AgGeSiP3 (Cm) was studied in PBEsol+D3(BJ) (remark: doubtful: it includes the strain energy of another functional's geometry), where its energy of formation equals -0.02 eV per atom. BaGaAlS4 (P4/nbm) was studied in SCAN+rVV10, where its energy of formation equals -1.60 eV per atom. Mn4CoNi15 (P4/mmm) was studied in r2SCAN, where its energy of formation equals -0.17 eV per atom. Cs2Rb2AgAuP2 (C2) was studied in HSE06, where its energy of formation equals -0.40 eV per atom. Within r2SCAN, Zr4NiCu (P4/mcc) is found to have an energy of formation of -0.22 eV per atom. MnFePt2Ni8 (C2/m) was studied in rev-vdW-DF2 (remark: doubtful: it includes the strain energy of another functional's geometry), where its energy of formation equals -0.10 eV per atom. Within SevenNet-0 (machine-learned potential), Nb2Rh (I4/mcm) is found to have an energy of formation of -0.27 eV per atom. Sc3Pd2Zn3 (P-62m) was studied in MACE-MPA-0 (machine-learned potential), where its energy of formation equals -0.59 eV per atom. BaPd2Ge (R-3m) was studied in rMS-RPBEl (remark: doubtful: it includes the strain energy of another functional's geometry), where its energy of formation equals -0.67 eV per atom. Within PBEsol, HfZrCuSi4 (Cmcm) is found to have an energy of formation of -0.65 eV per atom. Y8Ir6CuAu (I4/mmm) was studied in PET-OMat-S (machine-learned potential), where its energy of formation equals -0.78 eV per atom. quaternary Heusler MnRhCoSn (F-43m) was studied in HSE06 (remark: doubtful: it includes the strain energy of another functional's geometry), where its energy of formation equals -0.54 eV per atom. CsVAs2S7 (C2) was studied in PET-OMat-S (machine-learned potential), where its energy of formation equals -0.44 eV per atom. MgZnGaPN4 (Pc) was studied in r2SCAN+D3(BJ)-ATM, where its energy of formation equals -0.82 eV per atom. RhPt3Zn4 (P4/mmm) was studied in PBEsol, where its energy of formation equals -0.53 eV per atom. Within r2SCAN+rVV10, IrAsTe (P2_13) is found to have an energy of formation of -0.51 eV per atom. ScOsGe (P-62m) was studied in PBEsol, where its energy of formation equals -0.67 eV per atom. Measurements on PuAl4 (Imma) find a formation enthalpy of -181 kJ/mol. PuAl4 (Imma) was studied in LDA (remark: not the ground state; doubtful: it includes the strain energy of another functional's geometry), where its energy of formation equals -0.27 eV per atom. Within HSE06, CsAlH2 (Cmcm) is found to have an energy of formation of -0.22 eV per atom. Within PBEsol, RbHgTlCl6 (P312) is found to have an energy of formation of -1.02 eV per atom. Measurements on CsPbI3 (Pnma) find a formation enthalpy of -538.9 kJ/mol (solution calorimetry in DMSO). Within LDA, CsPbI3 (Cmcm) is found to have an energy of formation of -1.34 eV per atom. Mg4Pd5Bi (P4/mmm) was studied in PBEsol, where its energy of formation equals -0.60 eV per atom. GaAl2As3 (Pmn2_1) was studied in r2SCAN+SOC (remark: doubtful: it includes the strain energy of another functional's geometry), where its energy of formation equals -0.57 eV per atom. Ca2Zn3 (Immm) was studied in optB88-vdW, where its energy of formation equals -0.34 eV per atom.